Y3PSb2 (P-3m1), +1.5% biaxial strain in the (0001) plane | HSE | computed band gap: 0.00 eV
orthorhombic ordered Cu₂GeSe₁.₅S₁.₅ (Pmm2), Pmm2 ordering, 50% unlike pairs | GGA-PBEsol | formation energy: -0.24 eV/atom
rhombohedral In₄NPSb₂ (R3m), ε_biax = -1.5% in the (0001) plane | GGA-PBEsol | computed band gap: 0.00 eV
rhombohedral intermetallic Fe₂Pt₃Ni₂ (R3m) | GGA-PBEsol | formation energy: -0.02 eV/atom
tetragonal intermetallic W₃Mo₄ (I4/mmm) | GGA-PBEsol (remark: doubtful) | density of states within about 0.2 eV of the Fermi level: 0.510 states/eV per atom
monoclinic Mn₄P₃ (manganese phosphide) (C2/m) | r²SCAN | shortest distance from Mn to its first shell of neighbours: 2.281 Å | longest distance from Mn to its first shell of neighbours: 2.510 Å
tetragonal intermetallic Ti₂TaSn (P4₂/mmc) | PET-OMat-S (machine-learned potential) | formation energy: -0.20 eV/atom
monoclinic Ag₄HgGe₂S₇ (Cc) | GW (G0W0 from r2SCAN) | computed smallest direct gap: 1.575 eV
trigonal intermetallic IrRhCoCu (P3m1) | revTPSS (remark: doubtful: it includes the strain energy of another functional's geometry) | formation energy: 0.07 eV/atom
hexagonal AlB₅N₅As (P-6m2) | r2SCAN+D3(BJ) | lattice constant a: 2.820 Å | lattice constant c: 19.61 Å | density: 2.779 g/cm³ | mean distance to the nearest neighbour: 1.628 Å
C6Cl2N4S2 (P21/c), at 6 GPa | HSE06+D3 | mean electron effective mass: 1.19 m_e
orthorhombic intermetallic AgAuAl (Fmm2) | r²SCAN | lattice constant a: 4.675 Å | lattice constant b: 4.679 Å | lattice constant c: 8.985 Å | density: 11.21 g/cm³ | mean distance to the nearest neighbour: 2.712 Å
tetragonal ordered Hf₀.₈Zr₀.₂Ag (P4/mmm) | r²SCAN (remark: doubtful) | density of states within about 0.2 eV of the Fermi level: 0.963 states/eV per atom
rhombohedral intermetallic Ba₄Zn₂Al (R-3m) | HSE | formation energy: -0.09 eV/atom
trigonal SnTe₂ (tin telluride) (P-3m1) | rev-vdW-DF2 | formation energy: -0.14 eV/atom
monoclinic Si₂GeC₃ (Cm), under biaxial strain of +1.6% in the (100) plane, other dimensions fixed | GFN1-xTB (tight binding) | hole mass (harmonic mean over directions): 0.910 m_e
orthorhombic ordered GaTe₀.₅Se₀.₅ (Ima2), ε_biax = -1.5% in the (001) plane | rMS-RPBEl | computed smallest direct gap: 0.172 eV; vs expt.: GaTe0.5Se0.5 (alloy, monoclinic, C2/m): band gap = 1.8 eV (nanostructure, photoluminescence)
wolframite-type MnMoO₄, in the MgMoO₄ lattice | HSE | net magnetic moment: 0.83 μB/atom
tetragonal Ba₂OSe (P4/nmm) | HSE | formation energy: -2.43 eV/atom
trigonal ordered Zn₀.₅Hg₀.₅S₀.₅Se₀.₅ (P3m1), ε_biax = -4.5% in the (10-10) plane | GGA-PBEsol (remark: without LO-TO splitting) | highest zone-center phonon frequency: 319 cm-1
orthorhombic intermetallic PdSn₃ (Pmmn), ε_biax = -1% in the (001) plane | r²SCAN | volume: 23.2 Å³/atom; vs expt.: unstrained PdSn3 (Cmce): volume = 22.60 Å³/atom (diffraction)
monoclinic Hf₂N₂O (C2/m), ε_biax = -1% in the (001) plane | r²SCAN | lattice constant a: 13.46 Å | lattice constant b: 3.207 Å | lattice constant c: 8.174 Å | density: 11.50 g/cm³ | mean distance to the nearest neighbour: 2.107 Å | shortest distance from Hf to its first shell of neighbours: 2.039 Å
monoclinic ordered NbV₃Si₀.₅Ge₁.₅ (C2) | MACE-MPA-0 (machine-learned potential) | formation energy: -0.26 eV/atom
LaTi2FeO6 (R3) | OFR2 | computed band gap: 0.00 eV
hexagonal KSnAs (potassium tin arsenide) (P6₃mc) | GGA-PBEsol | volume: 31.0 Å³/atom; vs expt.: volume = 31.21 Å³/atom (diffraction)
Pt6Ag2Zn (Fmmm), +3.6% biaxial strain in the (001) plane, other dimensions held | HISS | computed band gap: 0.00 eV
Cd2Sn2S3Se (R-3m), on the lattice of Pb2Sn2S3Se | GGA-PBEsol (remark: doubtful: the gap is so narrow that the bands may be inverted) | mean electron effective mass: 0.18 m_e
hexagonal Na₃Ba₃As₂Bi (P-62m) | GGA-PBEsol | mean electron effective mass: 0.12 m_e
Be2HgSSe2 (Cmc21) | SevenNet-l3i5 (machine-learned potential) | volume: 19.9 Å³/atom
Sb4SeS (P-3m1) | r2SCAN+rVV10 | formation energy: -0.11 eV/atom
triclinic C₄H₄N₂O₃ (P-1) | CHGNet 0.3.0+D3(BJ) (machine-learned potential) | volume: 8.7 Å³/atom; vs expt.: volume = 9.08 Å³/atom (150 K, diffraction)
CsBr (Pm-3m), on the lattice of TlBr | G0W0+BSE | binding energy of the lowest direct exciton: 0.583 eV | energy of the lowest bright exciton: 6.617 eV | refractive index at 589 nm with excitons: 1.863; vs expt.: unstrained CsBr (cubic, Pm-3m): refractive index = 1.6984 (at 589 nm, 298 K)